First-principles data

formula, symmetry, case, theory, remark, result, experiment
Ba₂O₆TaTi, P4/mmm, +1.12% shear strain between [100] and [001], SevenNet-0 (machine-learned potential), -, energy difference ΔE with respect to the unstrained lattice 0.459 meV/atom; shearing stress (τ) 0.955 GPa, -
graphite (C), P6₃/mmc, -, r2SCAN+rVV10, without LO-TO splitting, ω_max(Γ) 1573 1/cm, "highest zone-centre phonon 1588 cm⁻¹ (graphite, E2u intralayer mode, IR active, infrared reflectance)"
Li₂NbO₆Sb, Amm2, -, AM05, -, hole effective mass mh* harmonically averaged over directions 2.593 m_0, -
Cd3HgSe2Te2, P3m1, -, Stillinger-Weber (force field), -, isotropic shear modulus μ (Hill approximation) 22.23 GPa; Young's modulus (Voigt–Reuss–Hill average) 57.66 GPa; elastic stiffness coefficient c11 77.72 GPa; elastic stiffness coefficient c12 32.79 GPa; elastic stiffness coefficient c13 30.06 GPa; elastic stiffness coefficient c33 83.91 GPa, -
TaTi3Si4, Pmmm, -, PBEsol, -, volume per atom 14.5 Å³/atom, -
In2GeSiO7, Cm, -, MACE-MPA-0 (machine-learned potential), -, lowest Γ-point phonon frequency excluding acoustic modes (imaginary reported as negative) 96.10 1/cm, -
AgCuHgI₄, P222, +2.4% biaxial strain in the (100) plane, GFN1-xTB (tight binding), -, volume per atom 37.1 Å³/atom, -
HfZrSe4, -, "sheet, -1.5% uniaxial strain along a shortest lattice vector", PBE, -, VBM depth below vacuum 5.47 eV, -
EuPdSi₃, Cmmm, -, PBE+U, -, largest local magnetic moment (spin contribution) 6.680 μB, -
Hf₃O₈Zr, C2/m, -1% biaxial strain in the (001) plane, PBE, -, effective mass of electrons 0.78 m_0, -
AlIn3N4, Cm, -1.5% biaxial strain in the (010) plane, PET-OMAD-S+D3(BJ) (machine-learned potential), -, energy difference ΔE with respect to the unstrained lattice 5.001 meV/atom; mean in-plane stress (negative in compression) -3.754 GPa, -
NbGeSiO6, P2, -, PBEsol, -, lowest Γ-point phonon frequency excluding acoustic modes (imaginary reported as negative) -64.28 1/cm, -
GaN₃ScY, Cm, -3% biaxial strain in the (001) plane, PET-OMAD-S (machine-learned potential), -, volume per atom 11.3 Å³/atom, -
GaP, P6₃/mmc, -, LDA, -, lowest Γ-point phonon frequency excluding acoustic modes (imaginary reported as negative) -131.6 1/cm, -
2H-Se₂W, P6₃/mmc, -0.75% biaxial strain in the (0001) plane, GFN1-xTB (tight binding), -, hole effective mass mh* harmonically averaged over directions 0.823 m_0; energy difference ΔE with respect to the unstrained lattice 1.343 meV/atom; mean in-plane stress (negative in compression) -1.519 GPa, "Se2W (monolayer, P63/mmc): hole mass 0.45 m_e (monolayer, temperature dependence of Shubnikov-de Haas oscillation amplitude)"
CrN, P63mc, on the lattice of MoN, PBE, doubtful, mean density of states in a window of roughly ±0.4 eV centred on EF 0.743 states/eV per atom, -
Ge₃SnZr₄, P3m1, -, PET-OMat-S (machine-learned potential), -, volume per atom 22.3 Å³/atom, -
CoNiPtRu, Pmmm, on the lattice of FeCoPtNi, PBEsol, -, mean density of states in a window of roughly ±0.2 eV centred on EF 1.555 states/eV per atom; spin polarisation near the Fermi level -11.89 %; largest local magnetic moment (spin contribution) 1.194 μB, -
CuCaAlAs2, Pmmm, -, PBE, -, volume per atom 26.0 Å³/atom, -
NbReS₈W₂, P3m1, -, rev-vdW-DF2, -, mean density of states in a window of roughly ±0.4 eV centred on EF 0.380 states/eV per atom; spin polarisation near the Fermi level 3.34 %; largest local magnetic moment (spin contribution) 0.149 μB, -
LaO₂, Fm-3m, at 4 GPa, PET-OMat-S (machine-learned potential), -, volume per atom 15.5 Å³/atom, -
Pr2CuO4, I4/mmm, -, LDA, -, total magnetic moment per atom 0.50 μB/atom, -
Co₂NbO₈Ta, C2/m, -, r2SCAN, -, largest local magnetic moment (spin contribution) 0.000 μB, -
Na₄PtRuSb₄, C2/m, -, MACE-MPA-0 (machine-learned potential), -, volume per atom 25.8 Å³/atom, -